HSE06 hybrid DFT run on Ni6CuNb in Cmmm finished: computed band-gap energy = 0.00 eV
HSE06 hybrid DFT run on BiScSr2O6 in R-3, fixed Ba2ScBiO6 cell finished: computed band-gap energy = 3.52 eV
DFT (PBEsol) run on In2MgGeN4 in I-42m finished: computed band-gap energy = 0.85 eV
HSE06 hybrid DFT run on Zn2Rb2OSe2 in C2/m finished: computed band-gap energy = 3.03 eV
HSE06 hybrid DFT run on Sn5C3Ge2 in I-4m2 finished: computed band-gap energy = 0.00 eV
HSE06 hybrid DFT run on ZnMgCd2S2Se2 in Pm finished: computed band-gap energy = 2.33 eV
HSE06 hybrid DFT run on ScGa4YN6 in P3m1 finished: computed band-gap energy = 3.05 eV
HSE06 hybrid DFT run on Cs3Bi3Se5S in Cm finished: computed band-gap energy = 1.61 eV
DFT-LDA run on ReRb2CsO4 in I-4, ε_biax = +2.4% in the (001) plane finished: computed band-gap energy = 1.87 eV
QSGW run on B2NP in R3m finished: computed band-gap energy = 1.31 eV
optB86b-vdW run on ZnCd2MgO4 in R3m, strained +1.8% in shear between [0001] and [11-20] finished: computed band-gap energy = 0.23 eV
PBEsol+DMFT run on CuTiZr in Imma finished: computed band-gap energy = 0.00 eV
SCAN run on AlLaSi2 in P-3m1 finished: computed band-gap energy = 0.00 eV
r²SCAN+D3(BJ)-ATM run on ordered Mg0.5Zn0.5Te in Pmc21, ε_biax = +2.4% in the (100) plane, all other strains zero finished: computed band-gap energy = 1.95 eV
r2SCAN meta-GGA run on ordered Sn0.125Ge0.625Si0.25 in Cmm2 finished: computed band-gap energy = 0.15 eV
rVV10 run on SiP in R3m finished: computed band-gap energy = 0.29 eV; vs observed: SiP (Cmc21): band gap 1.71 eV
WC run on HfSr2O4 in Pbam, ε_biax = +3% in the (001) plane finished: computed band-gap energy = 3.39 eV
DFT (PBEsol) run on AlLi2 in Cmmm finished: computed band-gap energy = 0.00 eV
DFT (PBEsol) run on ZnCa3O4 in Cmmm finished: computed band-gap energy = 2.96 eV
HSE06 hybrid DFT run on HfZrN2 in P-3m1 finished: computed band-gap energy = 0.00 eV
HSE06+D3(BJ) run on In2Ga2S3Se in Cm, +1% biaxial strain in the (100) plane finished: computed band-gap energy = 1.61 eV
HSE06 hybrid DFT run on AlGa2PAs2 in P3m1 finished: computed band-gap energy = 1.95 eV
HSE06 hybrid DFT run on ScLuSi2O7 in C2 finished: computed band-gap energy = 6.71 eV
mTASK run on hexagonal La2O3 in P-3m1 finished: computed band-gap energy = 5.56 eV; vs observed: band gap 6.0 eV
HISS run on Al2BeTe3Se in P1, -3% uniaxial strain parallel to [100] finished: computed band-gap energy = 2.63 eV
HSE06+D3(BJ) run on GeSn2S5Se in P3m1 finished: computed band-gap energy = 1.19 eV
HSE06 hybrid DFT run on Nb2CuSb3 in P-4m2, -0.75% uniaxial strain parallel to [001] finished: computed band-gap energy = 0.00 eV
HSE06 hybrid DFT run on GaAl3P2As2 in Amm2 finished: computed band-gap energy = 1.90 eV
r2SCAN meta-GGA run on Zr3HfC2N2 in Cmmm finished: computed band-gap energy = 0.00 eV
r²SCAN0 run on SrGaBS4 in P4/nbm finished: computed band-gap energy = 4.61 eV
r2SCAN meta-GGA run on ordered Ga0.75Al0.25P in I-42m finished: computed band-gap energy = 1.89 eV
DD-RSH-CAM run on Sc2AlN3 in Immm, +1.2% uniaxial strain along [010] finished: computed band-gap energy = 1.80 eV